Computed values

NbMoS2Se2 (No. 156)
functional: optB88-vdW
remark: doubtful: it includes the strain energy of another functional's geometry
formation energy per atom: -0.91 eV per atom

YTaO4 (P-4m2)
functional: PW91
formation energy per atom: -3.15 eV per atom
measured: YTaO4 (M' monoclinic, P2/c): formation enthalpy -2067 kJ/mol (powder, 298 K, oxide melt solution calorimetry with literature oxide enthalpies)